ordered SrS0.25Se0.75 (space group Pmmm, No. 47), at the lattice parameters of Ba4SSe3 | r²SCAN | mean distance to the nearest neighbour 3.271 Å | mean distance from the Sr site to its 6 nearest neighbours 3.297 Å
PdSi (space group Pm-3m) | DFT-LDA | volume 14 Å³/atom; vs experiment: PdSi (Pnma): volume 14.51 Å³/atom (diffraction)
rock-salt GaN (space group Fm-3m), +2% uniaxial strain along [001] | HSE | theoretical band gap 1.7 eV; vs experiment: unstrained GaN (hexagonal, P63mc): band gap 3.36 eV (300 K)
MoCoPt2 (space group Cmcm) | GGA-PBEsol | theoretical band gap 0.0 eV
Ru5Cu (space group P-62m, No. 189) | r2SCAN+SOC | density of states within about 0.2 eV of the Fermi level 0.840 states/eV per atom
Nb2V2Au3 (space group P3m1, No. 156) | WC (remark: not the ground state) | theoretical band gap 0.0 eV
MgHfN2 (space group R-3m, No. 166) | revTPSS | theoretical smallest direct gap 2.347 eV
Hg3Mg3Se5Te (space group P3m1, No. 156) | HSE | theoretical band gap 0.7 eV
Ba2PbSnSe3S (space group Pm, No. 6), -1% uniaxial deformation along [001] | DD-r2SCANH | theoretical band gap 2.1 eV
VPd3 (space group Pm-3m, No. 221), (111) plane strained biaxially by +1.6% | r²SCAN (remark: not the ground state) | lowest optical phonon at the zone centre (negative if imaginary) 119.9 cm⁻¹
AuIn3Sb2Te2 (space group P-4m2), on the lattice of AgIn3Sb2Te2 | r2SCAN0 (remark: doubtful: the run may have ended in a false, metastable or unconverged electronic or spin state) | theoretical band gap 0.5 eV
Ba2SrLa4O9 (space group R3) | PBEsol+D3 | volume 19 Å³/atom
In6NPSb4 (space group Pmm2) | GGA-PBEsol | elastic Debye temperature 210.5 K
ordered CdAs0.75P1.25 (space group P2, No. 3) | AM05 | volume 23 Å³/atom
W3MoS4Te4 (space group P3m1, No. 156), (0001) plane strained biaxially by -1% | r2SCAN+D3(BJ) | energy relative to the unstrained cell 3.046 meV/atom | mean in-plane stress, positive in tension -2.297 GPa
SrCaAgP (space group F-43m) | PET-OMAD-S (machine-learned potential) | bulk modulus 46 GPa